Simulation summary

Calculations on WC-type NbN (P-6m2) (-3% uniaxial strain along [11-20]) with PET-OMat-S (machine-learned potential) yield an atomic volume of 10.9 A^3/atom. In the lab, unstrained NbN (P-6m2) shows a volume of 10.44 Å³/atom (diffraction).
Calculations on orthorhombic BaSrZnGe (Amm2, no. 38) with MS-B86bl yield a DOS within ~0.2 eV of EF of 0.652 states/eV per atom and a Fermi-surface average of vF of 2.214 10⁵ m/s.
With r2SCAN, we obtain for rhombohedral ordered Mg0.75Zn0.25Ge2 (R-3m, no. 166) a calculated bandgap of 0.00 eV.
Calculations on Eu2Co4AsP3 (Amm2) with HSE06 yield a net magnetization of 1.79 μB per atom.
Calculations on rhombohedral ordered Cd0.8Hg0.2S0.2Te0.8 (R3m, no. 160) with r2SCAN yield a lowest Γ-point phonon frequency excluding acoustic modes (imaginary reported as negative) of 17.57 1/cm.
Calculations on tetragonal SrCuSeF (P4/nmm, no. 129) with AM05 yield an atomic volume of 18.0 A^3/atom. In experiments on it, the volume is 18.25 Å³/atom (diffraction).
Calculations on monoclinic Sr2BiSbO6 (C2/m, no. 12) with PBEsol yield an atomic volume of 14.7 A^3/atom.
Calculations on tetragonal IrO2 (P42/mnm, no. 136) ((110) biaxial strain, ε∥ = -3.6%, ε⊥ = 0) with LAK yield a calculated bandgap of 0.00 eV. In experiments on unstrained IrO2 (rutile, P42/mnm), the band gap is 0 eV (metallic, no gap).
With PET-MAD-S 1.6 (machine-learned potential), we obtain for tetragonal MgZn2O3 (I4/mmm, no. 139) an atomic volume of 9.6 A^3/atom.
With r2SCAN+SOC, we obtain for HfTaPd10 (C2/m) a DOS within ~0.4 eV of EF of 0.461 states/eV per atom and a ΔE_mix vs. Cmmm TaPd5 and Cmmm HfPd5 of -2.077 meV/atom.
With r2SCAN, we obtain for tetragonal SrPt2ZnCd (I-4m2, no. 119) (in the SrPt2ZnIn lattice) a mean nearest-neighbor separation of 2.772 Å and an average Cd-site bond length (8 nearest neighbors) of 2.855 Å.
With HSEsol, we obtain for Ti4NbMo3N4 (I4mm) (remark: doubtful: the cells may differ in a second way, such as a distortion that only some of them made, so their differences needn't come from the stated change) a ΔE_mix vs. P4/nmm TiMoN and P4/nmm TiNbN of 29.67 meV/atom.
With PET-OMat-S (machine-learned potential), we obtain for orthorhombic TiNbPtAl3 (Amm2, no. 38) (remark: without LO-TO splitting) a highest phonon wavenumber at q = 0 (without LO–TO splitting) of 357 1/cm.
Calculations on tetragonal K2PBr5 (I4mm, no. 107) (in the K2PCl5 lattice) with HSE06 yield a calculated Eg (direct) of 3.309 eV.
Calculations on Cd4MnSe2Te3 (Imm2) with r2SCAN0 (remark: not the ground state) yield a calculated bandgap of 2.20 eV.
With PBEsol, we obtain for PbSWO6 (P3) an elastic stiffness c33 of 44.56 GPa, an elastic stiffness c44 of 24.89 GPa, a Voigt-Reuss-Hill Poisson ratio ν_VRH of 0.279, a polycrystalline longitudinal elastic wave velocity vl of 3.354 km s⁻¹, an aggregate shear-wave velocity VS of 1.857 km s⁻¹ and an elastic-constant Debye temperature TD of 252.2 K.
Calculations on rhombohedral AgAlS2 (R-3m, no. 166) (uniaxial strain ε = -3.6% along [1-100]) with HSE06 yield a calculated Eg (direct) of 2.989 eV, an energy difference ΔE with respect to the unstrained lattice of 7.912 meV/atom and a σ_uniaxial (tensile > 0) of -3.300 GPa. When unstrained AgAlS2 (chalcopyrite, I-42d) is measured, the band gap is 3.13 eV.
Calculations on B3P2Sb (Imm2) with HSE06 yield a calculated bandgap of 1.19 eV.
Calculations on rhombohedral Na3TeO3F3 (R3, no. 146) with HSE06 (remark: without LO-TO splitting) yield a highest phonon wavenumber at q = 0 (without LO–TO splitting) of 805 1/cm.
Calculations on cubic RuCuP (F-43m, no. 216) with HSE06 yield a DOS within ~0.2 eV of EF of 0.389 states/eV per atom and a Fermi-surface average of vF of 7.645 10⁵ m/s.
Calculations on tetragonal NbVRu (I4mm, no. 107) with HSE06 yield a bulk modulus of 250 GPa.
Calculations on Zn2GeSiN4 (I-4) (-2% biaxial strain in the (001) plane) with PBEsol on HSE06 bands + SOC yield a mean mobility of electrons over crystal directions at 300 K of 679.2 cm² V⁻¹ s⁻¹, an electron mobility (strain-plane average, 300 K) of 675.4 cm² V⁻¹ s⁻¹ and a μe at 300 K (⊥ strained plane) of 686.8 cm² V⁻¹ s⁻¹.
Calculations on tetragonal ordered Hf0.5Ti0.5Cu2In (P4/mmm, no. 123) with r2SCAN yield a DOS within ~0.2 eV of EF of 0.386 states/eV per atom.
With vdW-DF-cx, we obtain for BaPdSb2 (Cmcm) an atomic volume of 27.7 A^3/atom.
With AM05, we obtain for trigonal NaLiZrF6 (P312, no. 149) (remark: doubtful: it includes the strain energy of another functional's geometry) a ΔE_mix vs. P-31m Na2ZrF6 and P-31m Li2ZrF6 of 13.16 meV/atom.
With PBEsol, we obtain for tetragonal YAg2In4 (P4/mmm, no. 123) a lowest Γ-point phonon frequency excluding acoustic modes (imaginary reported as negative) of 56.94 1/cm, an ab-plane electron-phonon resistivity at 300 K of 18.27 μΩ cm, a phonon-limited resistivity along the c axis at 300 K of 28.84 μΩ cm, an electron-phonon coupling parameter of 0.436 and an electron MFP at 300 K of 8.318 nm.
Calculations on Li2GeSiS4 (Fmm2) with PET-OMat-S (machine-learned potential) yield a bulk modulus of 35 GPa.
Calculations on Fr2MoCuI6 (Fm-3m) (at 1.5 GPa) with BEEF-vdW (remark: not the ground state) yield an atomic volume of 38.0 A^3/atom.
With r2SCAN, we obtain for trigonal BaPb2 (P-3m1, no. 164) a lowest Γ-point phonon frequency excluding acoustic modes (imaginary reported as negative) of 75.12 1/cm.
With PBEsol, we obtain for monoclinic Ga3Al3As4Sb2 (Cm, no. 8) a bulk modulus of 62 GPa.
With PBEsol, we obtain for TaRhNi4 (F-43m) (+0.75% biaxial strain in the (001) plane) a DOS within ~0.2 eV of EF of 1.136 states/eV per atom, an energy difference ΔE with respect to the unstrained lattice of 1.871 meV/atom and an average in-plane stress (tensile positive) of 3.255 GPa.
With rev-vdW-DF2, we obtain for tetragonal Sc3Ru2Cu (P4/mmm, no. 123) a DOS within ~0.2 eV of EF of 0.590 states/eV per atom.